ordered Mg₀.₃₇₅Zn₀.₆₂₅S₀.₆₂₅Te₀.₃₇₅ in P3m1; WC; computed minimum direct band gap 0.334 eV
Cd₄Zn₂Se₅Te in Cm; r2SCAN meta-GGA; heat of formation -0.7 eV atom⁻¹
Al₄NP₃ in Amm2; DFT (PBEsol) (remark: without LO-TO splitting); highest optical phonon frequency at Γ 559 cm⁻¹
HfCu₄Pt in F4̄3m; LAK; density of states N(E) averaged over approximately E_F ± 0.2 eV 0.387 states/eV per atom
GeTiO4 in Cc, -2% biaxial strain in the (100) plane; rigid-ion Morse (force field) (remark: doubtful); cell volume per atom 21 Å³ per atom
Hf₂Pb₂CGe₃ in Pmm2; optB86b-vdW; cell volume per atom 26 Å³ per atom
Hf2SnSSe5 in P3m1; DFT-LDA (remark: doubtful: the gap is so narrow that the bands may be inverted); directionally averaged hole effective mass (harmonic mean) 0.257 mₑ
ScZrRhCu in F-43m; HISS; density of states N(E) averaged over approximately E_F ± 0.2 eV 0.524 states/eV per atom; mean Fermi velocity ⟨v_F⟩ 5.446 10⁵ m/s; G_H 46.79 GPa; Hill-averaged Young's modulus 126.4 GPa; elastic constant C11 199.8 GPa; elastic constant C12 111.4 GPa
ordered Cd₀.₅Hg₀.₂₅Zn₀.₂₅Te in R3m; DFT (PBEsol); cell volume per atom 33 Å³ per atom
NbBrCl in P3m1; DFT-LDA; density of states N(E) averaged over approximately E_F ± 0.2 eV 0.456 states/eV per atom; mean Fermi velocity ⟨v_F⟩ 5.158 10⁵ m/s; G_H 16.36 GPa; Hill-averaged Young's modulus 44.20 GPa; elastic constant C11 141.9 GPa; elastic constant C12 64.54 GPa
Mg₂GeO₄ in Imma; optPBE-vdW; computed minimum direct band gap 3.265 eV; vs expt.: Mg2GeO4 (spinel, Fd-3m): optical gap = 5.1 eV (film, spectroscopic ellipsometry)
ilmenite-type ZnSnO3 in R-3, -1.5% biaxial strain in the (0001) plane; DFT (PBEsol); lowest zone-centre optic mode frequency (negative when imaginary) 118.4 cm⁻¹; average ε_∞ 4.755; n_avg (long-wavelength limit, mean over directions) 2.181; birefringence Δn (n_e − n_o) -0.057
Ti2SnS2Se4 in P3m1, on the lattice of Hf2SnS2Se4; HISS; computed VBM–CBM gap 1.1 eV
BaMgZn in P4/nmm, fixed BaMgAu cell; DFT (PBEsol) (remark: doubtful); c-axis resistivity due to electron-phonon scattering at 300 K 130.9 micro-ohm cm
CaZn₂As₂ in P3̄m1, (0001)-plane biaxial strain: -2%; DFT-LDA; m_e* 0.29 mₑ
ErSc₃In₂N₆ in P3m1; PET-OMat-S (machine-learned potential); G_H 114.8 GPa; Hill-averaged Young's modulus 283.5 GPa; elastic constant C11 349.9 GPa; elastic constant C12 101.8 GPa; elastic constant C13 87.05 GPa; elastic constant C33 351.7 GPa
L21 MnFe₂Si, +1.5% [001] uniaxial strain, lateral dimensions fixed; r2SCAN meta-GGA (remark: doubtful); elastic strain energy 36.61 meV atom⁻¹; uniaxial stress (+ tensile, − compressive) -2.150 GPa
Ru₄NiPdAl₄ in Amm2, -1.5% [001] uniaxial strain, lateral dimensions fixed; MS-PBEl; density of states N(E) averaged over approximately E_F ± 0.2 eV 0.981 states/eV per atom
MoPd₃ in P6₃/mmc; r2SCAN meta-GGA (remark: doubtful); density 11.59 g/cc
Ti₃Ir₂PdAl₃ in P6̄2m; HSE06 hybrid DFT; bulk modulus B 187 GPa
La₂Sc₂AlN₅ in R3m; r²SCAN+rVV10; computed minimum direct band gap 0.565 eV
ordered In₀.₅Al₂.₅N₂As in R3, (0001)-plane biaxial strain: +0.8%; r2SCAN meta-GGA; a-axis lattice constant 6.064 Å; lattice constant c 18.03 Å; density 3.952 g/cc; avg. NN distance r_NN 1.990 Å; min. N–1NN distance 1.833 Å; maximum distance from N to its first-shell neighbors 1.942 Å
Hg₆Se₂Te₃S in C2; SevenNet-l3i5 (machine-learned potential) (remark: doubtful: it relaxed to a cell whose proportions differ from the given one's by over 8%); heat of formation -0.1 eV atom⁻¹
AuNiS₂ in R3̄m; r2SCAN meta-GGA; Debye temperature (elastic) 263.3 K
Pt₃SSe₂Te₃ in P3m1; HSE06 hybrid DFT; computed VBM–CBM gap 0.0 eV
Li3VSe2Te2 in Cmm2; HSE06 hybrid DFT (remark: doubtful: two programs disagree under PBEsol); b 9.420 Å
tetragonal HfO₂, P = 2.5 GPa; r2SCAN meta-GGA; cell volume per atom 11 Å³ per atom; vs expt.: HfO2 (P21/c) at ambient pressure: volume = 11.53 Å³/atom (diffraction)
LaY₅Al₄ in P4/mmm; DFT (PBEsol); elastic constant C33 65.87 GPa; elastic constant C44 56.30 GPa; ν (Hill average) 0.235; longitudinal sound velocity v_l (polycrystalline) 4.609 km s⁻¹; isotropic aggregate V_S 2.714 km s⁻¹; Debye temperature (elastic) 307.4 K
BaMg₄Ga₂Si in P4/mmm; HSE06 hybrid DFT; cell volume per atom 24 Å³ per atom
TaV₂Ge₆ in C222; r2SCAN meta-GGA; heat of formation -0.1 eV atom⁻¹
Au₃In in Pmmn, (001)-plane biaxial strain: +0.75%; r2SCAN meta-GGA; maximum distance from In to its first-shell neighbors 3.033 Å; ε_zz (z normal to the (001) plane) -1.032 %
ordered Hf₀.₅Zr₀.₅B₂ in P6/mmm; DFT (PBEsol) (remark: without LO-TO splitting); highest optical phonon frequency at Γ 812 cm⁻¹